DFT results

Cs2Rb2BaSrTh2O8 [Pma2] / r2SCAN / ρ_calc: 6.25 g/cm³ / ΔE vs. competing phases: -17 meV per atom / cohesive energy Ec: 5.36 eV per atom
Sn2GeO6 [Pbcn] / r2SCAN / E_form: -1.80 eV per atom
alpha-VO(SO4) [P4/n] / r2SCAN / G-modulus: 49 GPa / Young modulus: 110 GPa
HgCa15O16 [Im-3m] / r2SCAN / B0: 117 GPa
Ta3ZnS6 [P6_3/mcm] / PBEsol / ρ_calc: 7.37 g/cm³ / ΔE vs. competing phases: 23 meV per atom / DOS at the Fermi level: 0.29 per eV per atom
Al2Be2CaN4 [P-3m1] / r2SCAN / ρ_calc: 3.20 g/cm³ / cohesive energy Ec: 5.31 eV per atom
Sc9Tl7O24(1-31) slab [P-1] / r2SCAN / surface energy σ: 0.85 J/m²
Pt8Ru8Sc15Si [F-43m] / r2SCAN / volume per atom: 16.5 Å3/atom
defect chalcopyrite Ga2CdS4 [I-4] / DD-r2SCANH with spin-orbit coupling / offset of the lowest direct gap above the band gap computed with DD-r²SCANH: 0.00 eV
Zn2ScTe4 [P-3m1] / r2SCAN+rVV10 / volume per atom: 29.4 Å3/atom
InPt2CaBa4 [I4/mcm] / r2SCAN / volume per atom: 36.9 Å3/atom
SnSe [Pnma] / HSE06 / calculated direct gap Eg^dir: 1.27 eV / calculated Eg (with SOC): 0.97 eV; vs measured: SnSe (B29, Pnma): band gap = 0.88 eV; SnSe (orthorhombic layered Pmcn, Pnma): smallest direct gap = 1.05 eV (300 K, polarised white-light reflection/transmission)
AlGe2AsO8 [C2/c] / r2SCAN+rVV10 / me*: 0.33 m_0
Pt2NiMg [I4/mmm] / r2SCAN / net magnetic moment μ: 0.34 Bohr magnetons per atom
Hf3Sc2O3 [P6_3/mmc] / r2SCAN / volume per atom: 14.1 Å3/atom
AuPd3S4 [Cmmm] / r2SCAN / calculated bandgap: 0.00 eV
Ru3Ta2La [P4/mmm] / r2SCAN / surface energy γ of the lowest-energy face in its most stable termination: 0.78 J/m² / work function of the most stable termination of the lowest-energy surface: 2.00 eV
GeSi2C3 [Cmc2_1] / a fit to the RPA's screening (on r2SCAN's bands) / inverse screening length: 1.43 Å⁻¹
AgCs4I3 [P4/mmm] / r2SCAN+rVV10 / E_form: -1.31 eV per atom
La3PbSb4Se4S8(100) slab [P1] / r2SCAN / adsorption energy of intact H2O (r²SCAN): -0.85 eV
α-quartz SiO2 [P3_221] / PBEsol / volume per atom: 12.8 Å3/atom; vs measured: volume = 12.56 Å³/atom (298 K, diffraction)
ThCeO4(0001) slab [R-3m] / r2SCAN / E_vac − E_VBM: 6.26 eV
Sn6Nb5S16 [Cm] / r2SCAN+rVV10 / volume per atom: 21.0 Å3/atom
Cu6Ca2Li4As4S13 [I-42m] / HSE06 / calculated direct gap Eg^dir: 2.61 eV / ρ_calc: 3.19 g/cm³ / ΔE vs. competing phases: 43 meV per atom
Pd13Si2(212) slab [P-1] / r2SCAN / surface energy σ: 1.46 J/m²
Sn4Pt4Cs [P4/mmm], nonmagnetic calculation / r2SCAN / volume per atom: 22.4 Å3/atom
Sc5KAs4Te2 [P-3m1] / r2SCAN / G-modulus: 40 GPa / Young modulus: 99 GPa
Mg3Nd6GeSe14(01-11) slab [P3] / r2SCAN / surface energy σ: 0.59 J/m²
ThTe [Fm-3m] / r2SCAN / ρ_calc: 9.46 g/cm³ / cohesive energy Ec: 5.27 eV per atom / DOS at the Fermi level: 0.811 per eV per atom; vs measured: ThTe (CsCl type, Pm-3m): density = 10.61 g/cm³ (X-ray density)
Ir3Sc5 [P6_3/mcm] / PBEsol / ρ_calc: 8.97 g/cm³ / ΔE vs. competing phases: 36 meV per atom / DOS at the Fermi level: 0.78 per eV per atom
MoCa3O6 [P2_1/c] / r2SCAN / ρ_calc: 4.06 g/cm³ / ΔE vs. competing phases: 8 meV per atom / cohesive energy Ec: 5.83 eV per atom
Sn4Co3 [C2/m] / r2SCAN / E_form: 0.07 eV per atom